## zinc-blende ZnS (F-43m), +4.5% shear strain between [110] and [001]
HSE06+BSE results
refractive index at 589 nm with excitons: 2.611
expt.: unstrained ZnS (F-43m): refractive index 2.37 (at 589 nm)